Computed values

[LDA] Lu2RhNi in P4/mmm: average Fermi velocity = 5.411 10⁵ m/s
[PBEsol] NbCuZn2 in Cmmm: calculated E_gap = 0.00 eV
[HSE06] Li3NbS3Te in R3m, (0001) plane strained biaxially by +2%: calculated smallest direct gap = 3.373 eV
[PBEsol] NaBaAs in P-6m2 (remark: without LO-TO splitting): highest phonon wavenumber at q = 0 (without LO–TO splitting) = 237 1/cm
[r2SCAN] NbCo4Ga in F-43m: Poisson's ratio (Hill) = 0.332, polycrystalline P-wave velocity = 6.240 km s⁻¹, speed of sound (shear waves, polycrystal) = 3.131 km s⁻¹, ΘD (elastic) = 458.3 K
[r2SCAN] YSbO4 in I41/a: volume per atom = 12.6 Å³ per atom
[PBEsol] Mg2ZnCdSe4 in Cm, +3% (010) biaxial strain, out-of-plane dimension fixed (remark: without LO-TO splitting): highest phonon wavenumber at q = 0 (without LO–TO splitting) = 270 1/cm
[DD-PBE0] ScSBr in C2/m: calculated E_gap = 3.92 eV
[HSE12s] CoB in P63/mmc, in the IrB lattice: near-Fermi-level density of states (DOS, window half-width ≈ 0.2 eV) = 0.519 states/eV per atom, degree of spin polarisation around EF = -42.78 %, largest single-site spin moment (m_max) = 2.184 Bohr magnetons
[HSE06] kesterite Cu2ZnSnSe4 in I-4: calculated smallest direct gap = 0.871 eV [observed: band gap 1.0 eV (tetragonal)]
[MACE-MPA-0 (machine-learned potential)] AuSbAs2 in I-42d (remark: without LO-TO splitting): highest phonon wavenumber at q = 0 (without LO–TO splitting) = 187 1/cm
[PBEsol] Li6S2Se in I4/mmm, (001) plane strained biaxially by +1.5%: wavenumber of the lowest-lying optical phonon at the Brillouin zone centre (negative if imaginary) = 116.0 1/cm, mean electronic dielectric constant ε∞ = 4.103, directionally averaged long-wavelength refractive index = 2.026, optical anisotropy Δn (ne − no) = -0.004
[PBEsol] Au2O3 in Fdd2: shear modulus (VRH average) = 42.43 GPa, E_VRH = 111.4 GPa, Poisson's ratio (Hill) = 0.312, polycrystalline P-wave velocity = 3.728 km s⁻¹, speed of sound (shear waves, polycrystal) = 1.947 km s⁻¹, ΘD (elastic) = 275.0 K
[MACE-MPA-0 (machine-learned potential)] CaMgTl2Br6 in R-3: shear modulus (VRH average) = 9.11 GPa, E_VRH = 23.83 GPa, c11 = 36.03 GPa, c12 = 18.39 GPa, c13 = 13.60 GPa, c33 = 26.95 GPa
[PBEsol] In2Ga4AlSb7 in Imm2: volume per atom = 30.3 Å³ per atom
[r2SCAN+D3(BJ)] BeZnI2Br2 in C2 (remark: doubtful): hole effective mass (harmonic mean over directions) = 1.352 m0
[r2SCAN+D3(BJ)] Se2PtS6 in C2/m: volume per atom = 20.8 Å³ per atom
[SOGGA11] CaGeSeO6 in P312: mean electronic dielectric constant ε∞ = 3.304, directionally averaged long-wavelength refractive index = 1.818, optical anisotropy Δn (ne − no) = -0.195
[r2SCAN] wolframite-type InVO4: calculated E_gap = 1.98 eV
[r2SCAN] CaLi4P2 in R-3m: volume per atom = 16.6 Å³ per atom
[PET-OMAD-S+D3(BJ) (machine-learned potential)] AuPSeS in P1: volume per atom = 20.7 Å³ per atom
[r2SCAN] LaTiBiO6 in P312: wavenumber of the lowest-lying optical phonon at the Brillouin zone centre (negative if imaginary) = 77.28 1/cm
[optB88-vdW] ZnSe: volume per atom = 23.8 Å³ per atom [observed: volume 22.55 Å³/atom (diffraction)]
[PBEsol] CdHg4SeTe4 in R3m: c44 = 12.19 GPa, Poisson's ratio (Hill) = 0.355, polycrystalline P-wave velocity = 2.863 km s⁻¹, speed of sound (shear waves, polycrystal) = 1.357 km s⁻¹, ΘD (elastic) = 141.4 K